Calculated properties

## M-fergusonite LuNbO4, S at the O position (3-fold site), 1-in-16 replacement
r2SCAN+D3(BJ)-ATM results
computed widest gap near the Fermi level: 2.852 eV
computed gap between filled and empty levels: 2.852 eV

## Li3AgHg2Si2Se8 (space group P1)
HSE results
remark: doubtful: it includes the strain energy of another functional's geometry
energy of mixing from Li2HgSiSe4 and Ag2HgSiSe4 in the Pmn21 structure: -0.234 meV/atom

## Mg14GaSn (space group P4/mmm)
DFT-LDA results
density of states within about 0.4 eV of the Fermi level: 0.411 states/eV per atom

## Ca2Ni3GaSi4 (space group P-4m2), Sc at the Ca position, 1-in-8 replacement
r2SCAN+SOC results
density of states within about 0.4 eV of the Fermi level: 0.368 states/eV per atom

## Cu2ZnO4 (space group R3m)
r²SCAN results
lattice constant a: 5.849 Å
lattice constant c: 14.35 Å

## RuRh5Al6 (space group Immm)
PET-OMat-S (machine-learned potential) results
volume: 13.5 Å³ per atom

## Hf2ZrRhAu2Al3 (space group Amm2), (010) surface, 11.6 Å slab
optB88-vdW results
density of states within about 0.2 eV of the Fermi level: 0.567 states/eV per atom

## DyCuSi (space group P6_3/mmc)
MACE-MPA-0 (machine-learned potential) results
volume: 18.6 Å³ per atom
lab value: volume = 18.40 Å³/atom (diffraction)

## Mn5BGe3 (space group P6_3/mcm), neutral H at an interstitial site, 36-atom simulation cell
r²SCAN results
largest shift of a host atom: 0.158 Å

## FrMnBr3 (space group P6_3/mmc)
HSE results
remark: not the ground state
lattice constant a: 7.863 Å
lattice constant c: 6.621 Å
density: 4.850 g/cm³
mean distance to the nearest neighbour: 2.948 Å
shortest distance between two atoms: 2.702 Å

## ordered Hg0.5Zn0.5S (space group Pmc2_1), Al at the Zn position, 1-in-8 replacement
r²SCAN results
lattice constant a: 3.942 Å
lattice constant b: 6.997 Å
lattice constant c: 6.618 Å
mean distance from the doped site to its 4 nearest neighbours: 2.284 Å
change in volume per atom: 1.194 %

## TiTaCo4Ni2 (space group Pmm2)
PET-OMat-S (machine-learned potential) results
volume: 11.8 Å³ per atom

## Zr6RhSb2 (space group P31m)
r²SCAN results
density of states within about 0.4 eV of the Fermi level: 0.747 states/eV per atom

## MoCrAs4 (space group Cm)
r²SCAN results
density of states within about 0.4 eV of the Fermi level: 0.446 states/eV per atom

## Ti2MoRh9 (space group P4/mmm), neutral Ti monovacancy, 48-atom simulation cell
r2SCAN+SOC results
density of states within about 0.4 eV of the Fermi level: 0.786 states/eV per atom

## Sr3In4Ge2 (space group C2/m), (110) surface, 17.2 Å slab
r2SCAN+SOC results
density of states within about 0.2 eV of the Fermi level: 0.169 states/eV per atom

## Nb3Sb (space group Pm-3n), neutral Sb antisite on the Nb site, 32-atom simulation cell
r²SCAN results
remark: doubtful: the average over energy may be far from the value at the Fermi level itself, and can even change the other way
density of states within about 0.4 eV of the Fermi level: 0.574 states/eV per atom

## Sr2TiGaO6 (space group Fm-3m), neutral O self-interstitial, 30-atom simulation cell
GGA-PBEsol results
remark: doubtful: the average over energy may be far from the value at the Fermi level itself, and can even change the other way
density of states within about 0.4 eV of the Fermi level: 0.366 states/eV per atom

## MgRhCo2C (space group Pmmm), Al substituting for Mg, 1 in 6
N12 results
remark: doubtful: it includes the strain energy of another functional's geometry
substitution energy: -0.74 eV

## InSbSnS (space group R3m), Mg at the In position, 1-in-8 replacement
r²SCAN results
remark: doubtful
substitution energy: -0.39 eV

## ordered In0.5Ga0.5N (space group P-4m2)
WC results
computed widest gap near the Fermi level: 0.363 eV
computed gap between filled and empty levels: 0.363 eV
lab value: In0.5Ga0.5N (alloy, wurtzite, P63mc): band gap = 1.75 eV (film, 295 K, optical absorption)

## CuAg3Ge2S6 (space group P1)
PET-OMAD-S (machine-learned potential) results
shear modulus (Hill average): 17.02 GPa
Young's modulus (Hill average): 46.93 GPa
highest zone-centre vibration of the computed cell: 402.7 cm⁻¹
energy of mixing from Cu2GeS3 and Ag2GeS3 in the Imm2 structure: 5.436 meV/atom
Poisson's ratio (Hill average): 0.379
longitudinal speed of sound in a polycrystal: 4.227 km/s

## Ti2MoAl5 (space group P4/mmm), neutral Mo antisite on the Ti site (site 2 of 2), 32-site supercell, all Δμ = 0 relative to the elemental phases
rev-vdW-DF2 results
remark: doubtful: it includes the strain energy of another functional's geometry
defect formation energy: 0.46 eV

## Pt2Si (space group I4/mmm)
r²SCAN results
lattice constant a: 3.942 Å
lattice constant c: 5.965 Å
lab value: a = 3.948, c = 5.963 Å (diffraction)